{"compound": "trigonal SnZnTeO₆", "space_group": "No. 149", "method": "MACE-MPA-0 (machine-learned potential)", "atomic volume [Å³/atom]": 12.3}
{"compound": "trigonal Os₂BaO₆", "space_group": "No. 162", "method": "DFT (PBEsol)", "atomic volume [Å³/atom]": 14.9}
{"compound": "monoclinic Al₃GaP₂Bi₂", "space_group": "No. 5", "method": "DFT (PBEsol)", "atomic volume [Å³/atom]": 25.3}
{"compound": "SbTe5", "space_group": "P2/m", "system": "+2% biaxial strain in the (001) plane", "method": "DFT-LDA", "atomic volume [Å³/atom]": 31.6}
{"compound": "trigonal ZrWS₂Se₂", "space_group": "No. 156", "system": "(0001) biaxial strain, ε = +1.6%", "method": "BEEF-vdW", "atomic volume [Å³/atom]": 23.8}
{"compound": "BeNa2SiSe4", "space_group": "I-4", "method": "DFT-LDA", "atomic volume [Å³/atom]": 22.2}
{"compound": "cubic GeP₂ (germanium diphosphide)", "space_group": "No. 205", "method": "r²SCAN+D3(BJ)-ATM+SOC", "atomic volume [Å³/atom]": 17.4}
{"compound": "tetragonal FeAsO₄ (ferric arsenate)", "space_group": "No. 109", "method": "DFT (r2SCAN)", "remark": "doubtful: the cell isn't fully relaxed", "atomic volume [Å³/atom]": 9.6, "experiment": "FeAsO4 (P21/c): volume = 12.36 Å³/atom (diffraction)"}
{"compound": "tetragonal Zn₂La₃", "space_group": "No. 139", "method": "DFT (r2SCAN)", "atomic volume [Å³/atom]": 28.7}
{"compound": "hexagonal WNb₄CN₄", "space_group": "No. 187", "method": "PET-OMat-S (machine-learned potential)", "atomic volume [Å³/atom]": 11.1}
{"compound": "tetragonal Ir₂NbTiY", "space_group": "No. 119", "method": "PET-OMat-S (machine-learned potential)", "atomic volume [Å³/atom]": 20.1}
{"compound": "tetragonal Mg₂RbCsP₂", "space_group": "No. 99", "method": "DFT (r2SCAN)", "atomic volume [Å³/atom]": 28.1}